Measurements on NaI (Fm-3m) find a shear modulus of 8.4 GPa, a Young's modulus of 22 GPa, a Poisson's ratio of 0.25 (298.15 K), a C11 of 30.25 GPa (NaCl structure, single crystal, 298 K, adiabatic, ultrasonic) and a C12 of 9.12 GPa (single crystal, 300 K). Within PBEsol, NaI (space group Fm-3m) is found to have a shear modulus (isotropic average) of 9.17 GPa, a Young's modulus of a randomly oriented polycrystal of 23.3 GPa, a ν_iso of 0.272, an elastic tensor component C11 of 35.9 GPa, an elastic tensor component C12 of 7.6 GPa and an elastic tensor component C13 of 7.6 GPa. Experimentally, GeO2 (P42/mnm) has a shear modulus of 150 GPa (tetragonal, isotropic average), a Young's modulus of 378 GPa (tetragonal), a Poisson's ratio of 0.26 (tetragonal, isotropic average), a C11 of 337.2 GPa (rutile structure, 298 K), a C12 of 188.2 GPa (single crystal, ultrasonics) and a C13 of 187.4 GPa (single crystal, ultrasonics). Within vdW-DF-cx, rutile GeO₂ (space group P4₂/mnm) is found to have a shear modulus (isotropic average) of 130 GPa, a Young's modulus of a randomly oriented polycrystal of 328 GPa, a ν_iso of 0.261, an elastic tensor component C11 of 288 GPa, an elastic tensor component C12 of 178 GPa and an elastic tensor component C13 of 164 GPa. As measured, NaCl (Fm-3m) has a shear modulus of 14.69 GPa (polycrystal, 298 K, compacted fine pure powder), a Young's modulus of 40 GPa (polycrystal, hot forged), a Poisson's ratio of 0.25 (rock salt), a C11 of 48.7 GPa (halite, single crystal) and a C12 of 12.4 GPa (rock-salt, single crystal, 298 K). rock-salt NaCl was studied in LDA, where its shear modulus (isotropic average) equals 17.9 GPa, its Young's modulus of a randomly oriented polycrystal equals 45.3 GPa, its ν_iso equals 0.266, its elastic tensor component C11 equals 70.5 GPa, its elastic tensor component C12 equals 13.1 GPa and its elastic tensor component C13 equals 13.1 GPa. Measurements on Sc2O3 (Ia-3) find a shear modulus of 90.52 GPa (sonic resonance), a Young's modulus of 200 GPa (cubic) and a Poisson's ratio of 0.288 (polycrystal, 99.8% dense, ultrasonic pulse-echo). C-type Sc₂O₃ was studied in B3LYP, where its shear modulus (isotropic average) equals 87.4 GPa, its Young's modulus of a randomly oriented polycrystal equals 225 GPa, its ν_iso equals 0.286, its elastic tensor component C11 equals 284 GPa, its elastic tensor component C12 equals 122 GPa and its elastic tensor component C13 equals 122 GPa. PbCrO4 (space group P21/c) was studied in r²SCAN0, where its shear modulus (isotropic average) equals 21.7 GPa, its Young's modulus of a randomly oriented polycrystal equals 56.2 GPa, its ν_iso equals 0.295, its elastic tensor component C11 equals 106 GPa, its elastic tensor component C12 equals 20.1 GPa and its elastic tensor component C13 equals 27.3 GPa. In experiments on GdPdBi (F-43m), the Young's modulus is 102 GPa (half-Heusler, polycrystal, PEM). GdPdBi (space group F-43m) was studied in r²SCANh, where its shear modulus (isotropic average) equals 42.6 GPa, its Young's modulus of a randomly oriented polycrystal equals 110 GPa, its ν_iso equals 0.288, its elastic tensor component C11 equals 142 GPa, its elastic tensor component C12 equals 58.6 GPa and its elastic tensor component C13 equals 58.6 GPa. WB4 (space group P63/mmc) was studied in RPBE, where its shear modulus (isotropic average) equals 206 GPa, its Young's modulus of a randomly oriented polycrystal equals 497 GPa, its ν_iso equals 0.210, its elastic tensor component C11 equals 539 GPa, its elastic tensor component C12 equals 114 GPa and its elastic tensor component C13 equals 98.3 GPa. Within revPBE+D3, L12 NbRh₃ is found to have a shear modulus (isotropic average) of 173 GPa, a Young's modulus of a randomly oriented polycrystal of 432 GPa, a ν_iso of 0.247, an elastic tensor component C11 of 452 GPa, an elastic tensor component C12 of 200 GPa and an elastic tensor component C13 of 200 GPa. When CdF2 (Fm-3m) is measured, the shear modulus is 33 GPa, the Poisson's ratio is 0.36 (fluorite, 295 K, Hill average of single-crystal constants, ultrasonic pulse), the C11 is 184 GPa (fluorite, single crystal, 295 K) and the C12 is 66.74 GPa (fluorite, single crystal, 300 K, ultrasonic). fluorite CdF₂ (space group Fm3̄m) was studied in AM05, where its shear modulus (isotropic average) equals 29.2 GPa, its Young's modulus of a randomly oriented polycrystal equals 79.9 GPa, its ν_iso equals 0.369, its elastic tensor component C11 equals 176 GPa, its elastic tensor component C12 equals 64.5 GPa and its elastic tensor component C13 equals 64.5 GPa. Experimentally, Fe3Si (Fm-3m) has a shear modulus of 88 GPa (experimental value quoted from Rausch and Kayser), a Young's modulus of 203.07 GPa, a C11 of 232 GPa (single crystal, 293 K, ultrasonic) and a C12 of 156 GPa (single crystal, 293 K, ultrasonic). D03 Fe₃Si was studied in revPBE, where its shear modulus (isotropic average) equals 89.4 GPa, its Young's modulus of a randomly oriented polycrystal equals 235 GPa, its ν_iso equals 0.313, its elastic tensor component C11 equals 270 GPa, its elastic tensor component C12 equals 178 GPa and its elastic tensor component C13 equals 178 GPa. As measured, Bi4Ge3O12 (I-43d) has a C11 of 115.8 GPa (single crystal, 298 K) and a C12 of 27 GPa (single crystal, 298 K). BGO (Bi₄Ge₃O₁₂) was studied in revPBE+D3, where its shear modulus (isotropic average) equals 42.6 GPa, its Young's modulus of a randomly oriented polycrystal equals 102 GPa, its ν_iso equals 0.194, its elastic tensor component C11 equals 117 GPa, its elastic tensor component C12 equals 24.8 GPa and its elastic tensor component C13 equals 24.8 GPa. When Eu (bcc, Im-3m) is measured, the shear modulus is 7.8 GPa (300 K), the Young's modulus is 18.2 GPa (298 K) and the Poisson's ratio is 0.167. cubic Eu (space group Im3̄m) was studied in PBE, where its shear modulus (isotropic average) equals 8.65 GPa, its Young's modulus of a randomly oriented polycrystal equals 21.6 GPa, its ν_iso equals 0.250, its elastic tensor component C11 equals 18.0 GPa, its elastic tensor component C12 equals 12.6 GPa and its elastic tensor component C13 equals 12.6 GPa. Within revPBE, wolframite-type MgWO₄ is found to have a shear modulus (isotropic average) of 47.2 GPa, a Young's modulus of a randomly oriented polycrystal of 125 GPa, a ν_iso of 0.327, an elastic tensor component C11 of 198 GPa, an elastic tensor component C12 of 73.7 GPa and an elastic tensor component C13 of 83.2 GPa. Measurements on B4C (B4C type, R-3m) find a Poisson's ratio of 0.207. Measurements on B4C (R-3m) find a Young's modulus of 440 GPa (ceramic, density 2.51 g/cm3). Measurements on B4C (phase not stated) find a shear modulus of 190 GPa (ceramic, 298 K, dense single-phase). monoclinic B₄C (space group Cm) was studied in r2SCAN, where its shear modulus (isotropic average) equals 213 GPa, its Young's modulus of a randomly oriented polycrystal equals 496 GPa and its ν_iso equals 0.163. In experiments on FeCr2O4 (Fd-3m), the shear modulus is 104.9 GPa (chromite, spinel, single crystal, 298 K), the C11 is 322.5 GPa (chromite, single crystal, 298 K) and the C12 is 143.7 GPa (chromite, single crystal, 298 K). cubic FeCr₂O₄ (space group Fd3̄m) was studied in revPBE+D3 (remark: D3 may have made this false), where its shear modulus (isotropic average) equals 55.0 GPa, its Young's modulus of a randomly oriented polycrystal equals 150 GPa, its ν_iso equals 0.362, its elastic tensor component C11 equals 232 GPa, its elastic tensor component C12 equals 157 GPa and its elastic tensor component C13 equals 157 GPa. In the lab, Bi (R-3m) shows a shear modulus of 12 GPa (cast), a Young's modulus of 32 GPa (rhombohedral), a Poisson's ratio of 0.33 (α-As type), a C11 of 62.8 GPa (single crystal, 298 K), a C12 of 24.9 GPa (trigonal, single crystal, 298 K, adiabatic) and a C13 of 25.4 GPa (4.2 K, ultrasonic pulse echo). Within vdW-DF3-opt2, rhombohedral Bi is found to have a shear modulus (isotropic average) of 16.3 GPa, a Young's modulus of a randomly oriented polycrystal of 42.3 GPa, a ν_iso of 0.297, an elastic tensor component C11 of 75.5 GPa, an elastic tensor component C12 of 23.5 GPa and an elastic tensor component C13 of 23.9 GPa. In the lab, SnSe (Pnma) shows a shear modulus of 16 GPa (α), a Young's modulus of 39 GPa (α) and a Poisson's ratio of 0.22 (α). orthorhombic SnSe (space group Pnma) was studied in rVV10, where its shear modulus (isotropic average) equals 15.6 GPa, its Young's modulus of a randomly oriented polycrystal equals 39.8 GPa, its ν_iso equals 0.273, its elastic tensor component C11 equals 54.9 GPa, its elastic tensor component C12 equals 12.2 GPa and its elastic tensor component C13 equals 15.5 GPa. Measurements on Mn3Al2Si3O12 (Ia-3d) find a shear modulus of 96.3 GPa (Brillouin scattering), a Poisson's ratio of 0.274 (garnet, 298 K, Hill average from single-crystal constants, resonance), a C11 of 309.5 GPa (spessartite, garnet, single crystal, 298 K, 95 mol% spessartite) and a C12 of 113.5 GPa (spessartite, garnet, single crystal, 298 K, 95 mol% spessartite). cubic Mn₃Al₂Si₃O₁₂ (space group Ia3̄d) was studied in rVV10, where its shear modulus (isotropic average) equals 81.7 GPa, its Young's modulus of a randomly oriented polycrystal equals 210 GPa, its ν_iso equals 0.284, its elastic tensor component C11 equals 277 GPa, its elastic tensor component C12 equals 105 GPa and its elastic tensor component C13 equals 105 GPa. Experiment gives BAs (F-43m) a shear modulus of 128 GPa (zincblende, single crystal, averaged), a Young's modulus of 388 GPa (cubic, single crystal), a Poisson's ratio of 0.22 (cubic), a C11 of 291 GPa (single crystal, 295 K, picosecond interferometry) and a C12 of 76 GPa (single crystal, 295 K, picosecond interferometry). zinc-blende BAs was studied in PBE, where its shear modulus (isotropic average) equals 126 GPa, its Young's modulus of a randomly oriented polycrystal equals 286 GPa, its ν_iso equals 0.138, its elastic tensor component C11 equals 267 GPa, its elastic tensor component C12 equals 63.8 GPa and its elastic tensor component C13 equals 63.8 GPa. When AlAs (F-43m) is measured, the shear modulus is 44 GPa, the Young's modulus is 116 GPa, the Poisson's ratio is 0.27, the C11 is 119.3 GPa (zinc blende, 300 K) and the C12 is 57.2 GPa (zinc blende, 300 K). Within HSE06+D3, zinc-blende AlAs (space group F-43m) is found to have a shear modulus (isotropic average) of 45.0 GPa, a Young's modulus of a randomly oriented polycrystal of 114 GPa, a ν_iso of 0.268, an elastic tensor component C11 of 122 GPa, an elastic tensor component C12 of 62.0 GPa and an elastic tensor component C13 of 62.0 GPa. In experiments on Li2B4O7 (I41cd), the C11 is 128.4 GPa (single crystal, 298 K), the C12 is 4.6 GPa (single crystal, 298 K) and the C13 is 30 GPa (single crystal). tetragonal Li₂B₄O₇ (space group I4₁cd) was studied in vdW-DF-cx, where its shear modulus (isotropic average) equals 43.6 GPa, its Young's modulus of a randomly oriented polycrystal equals 95.5 GPa, its ν_iso equals 0.0956, its elastic tensor component C11 equals 129 GPa, its elastic tensor component C12 equals -6.1 GPa and its elastic tensor component C13 equals 23.1 GPa. Experiment gives Y3Ga5O12 (Ia-3d) a shear modulus of 92 GPa (garnet, single crystal, average from measured elastic constants, Brillouin scattering), a Young's modulus of 235 GPa (garnet, single crystal, average from measured elastic constants, Brillouin scattering), a Poisson's ratio of 0.28 (garnet, single crystal, average from measured elastic constants, Brillouin scattering), a C11 of 287 GPa (single crystal) and a C12 of 117.3 GPa (ultrasonic velocities). cubic Y₃Ga₅O₁₂ (space group Ia3̄d) was studied in LDA, where its shear modulus (isotropic average) equals 89.6 GPa, its Young's modulus of a randomly oriented polycrystal equals 231 GPa, its ν_iso equals 0.291, its elastic tensor component C11 equals 298 GPa, its elastic tensor component C12 equals 128 GPa and its elastic tensor component C13 equals 128 GPa. As measured, Bi12TiO20 (I23) has a C11 of 125 GPa (295 K) and a C12 of 26 GPa (295 K, piezoelectric resonance). Within LAK, sillenite Bi₁₂TiO₂₀ is found to have a shear modulus (isotropic average) of 29.3 GPa, a Young's modulus of a randomly oriented polycrystal of 74.9 GPa, a ν_iso of 0.280, an elastic tensor component C11 of 116 GPa, an elastic tensor component C12 of 26.8 GPa and an elastic tensor component C13 of 26.8 GPa. rock-salt CaTe (space group Fm3̄m) was studied in RPBE, where its shear modulus (isotropic average) equals 21.7 GPa, its Young's modulus of a randomly oriented polycrystal equals 53.6 GPa, its ν_iso equals 0.234, its elastic tensor component C11 equals 71.9 GPa, its elastic tensor component C12 equals 14.4 GPa and its elastic tensor component C13 equals 14.4 GPa. Measurements on MnCO3 (R-3c) find a C11 of 224 GPa (Brillouin scattering), a C12 of 93 GPa (Brillouin scattering) and a C13 of 76 GPa (Brillouin scattering). Within vdW-DF2, rhodochrosite (MnCO3) (space group R-3c) is found to have a shear modulus (isotropic average) of 40.9 GPa, a Young's modulus of a randomly oriented polycrystal of 107 GPa, a ν_iso of 0.311, an elastic tensor component C11 of 183 GPa, an elastic tensor component C12 of 78.4 GPa and an elastic tensor component C13 of 61.1 GPa. Measurements on ZrSi2 (Cmcm) find a Young's modulus of 234.8 GPa (orthorhombic) and a Poisson's ratio of 0.22. orthorhombic ZrSi₂ (space group Cmcm) was studied in revPBE, where its shear modulus (isotropic average) equals 92.5 GPa, its Young's modulus of a randomly oriented polycrystal equals 221 GPa, its ν_iso equals 0.197, its elastic tensor component C11 equals 228 GPa, its elastic tensor component C12 equals 73.5 GPa and its elastic tensor component C13 equals 84.3 GPa. As measured, LiI (Fm-3m) has a shear modulus of 10.89 GPa (rock salt, single crystal, 295 K, Hill average of single-crystal constants, ultrasonic pulse), a Young's modulus of 27.45 GPa (NaCl structure, polycrystal, 298 K, Voigt-Reuss-Hill average of single-crystal constants, from single-crystal elastic constants), a Poisson's ratio of 0.262 (NaCl structure, polycrystal, 298 K, Voigt-Reuss-Hill average of single-crystal constants, from single-crystal elastic constants), a C11 of 28.5 GPa (single crystal, 298 K) and a C12 of 14.28 GPa (295 K, adiabatic constant). Within AM05, rock-salt LiI is found to have a shear modulus (isotropic average) of 13.1 GPa, a Young's modulus of a randomly oriented polycrystal of 32.0 GPa, a ν_iso of 0.221, an elastic tensor component C11 of 34.7 GPa, an elastic tensor component C12 of 11.4 GPa and an elastic tensor component C13 of 11.4 GPa. Within MS2, goslarite (ZnSO₄·7H₂O) is found to have a shear modulus (isotropic average) of 11.2 GPa, a Young's modulus of a randomly oriented polycrystal of 29.4 GPa, a ν_iso of 0.319, an elastic tensor component C11 of 39.0 GPa, an elastic tensor component C12 of 21.1 GPa and an elastic tensor component C13 of 22.3 GPa. In the lab, Ti2AlC (P63/mmc) shows a shear modulus of 118.8 GPa (polycrystal, 298 K, resonant ultrasound spectroscopy), a Young's modulus of 277.6 GPa (polycrystal, 298 K, resonant ultrasound spectroscopy) and a Poisson's ratio of 0.19 (polycrystal, ultrasonic speeds of sound). Within SCAN, H-phase Ti₂AlC is found to have a shear modulus (isotropic average) of 124 GPa, a Young's modulus of a randomly oriented polycrystal of 290 GPa, a ν_iso of 0.171, an elastic tensor component C11 of 329 GPa, an elastic tensor component C12 of 65.9 GPa and an elastic tensor component C13 of 61.5 GPa. As measured, ZrC (Fm-3m) has a shear modulus of 162 GPa (298 K), a Young's modulus of 402 GPa (nanoindentation), a Poisson's ratio of 0.196, a C11 of 472 GPa (single crystal, 298 K, carbon-deficient, ZrC0.89 to ZrC0.94) and a C12 of 98.7 GPa (single crystal, 298 K, carbon-deficient, ZrC0.89 to ZrC0.94). Within B3LYP, rock-salt ZrC (space group Fm3̄m) is found to have a shear modulus (isotropic average) of 171 GPa, a Young's modulus of a randomly oriented polycrystal of 409 GPa, a ν_iso of 0.195, an elastic tensor component C11 of 451 GPa, an elastic tensor component C12 of 110 GPa and an elastic tensor component C13 of 110 GPa. As measured, KBr (Fm-3m) has a shear modulus of 7.86 GPa (rock salt, 300 K, Hill average of single-crystal constants, ultrasonic pulse), a Young's modulus of 27 GPa, a Poisson's ratio of 0.276 (298 K, adiabatic, Hill average of single-crystal elastic constants, ultrasonic), a C11 of 35 GPa (single crystal, 298 K, adiabatic) and a C12 of 6 GPa (single crystal, diffuse X-ray scattering). rock-salt KBr (space group Fm3̄m) was studied in r²SCAN+D4, where its shear modulus (isotropic average) equals 8.93 GPa, its Young's modulus of a randomly oriented polycrystal equals 22.7 GPa, its ν_iso equals 0.272, its elastic tensor component C11 equals 41.0 GPa, its elastic tensor component C12 equals 4.4 GPa and its elastic tensor component C13 equals 4.4 GPa. As measured, Sc (P63/mmc) has a shear modulus of 29.1 GPa (CRC handbook value), a Young's modulus of 75.2 GPa (298 K), a Poisson's ratio of 0.279 (hcp, α, 298 K), a C11 of 95 GPa, a C12 of 39.7 GPa (single crystal) and a C13 of 29.4 GPa (hcp, single crystal, 298 K). hcp Sc was studied in vdW-DF2, where its shear modulus (isotropic average) equals 30.5 GPa, its Young's modulus of a randomly oriented polycrystal equals 77.0 GPa, its ν_iso equals 0.261, its elastic tensor component C11 equals 97.1 GPa, its elastic tensor component C12 equals 37.0 GPa and its elastic tensor component C13 equals 29.3 GPa.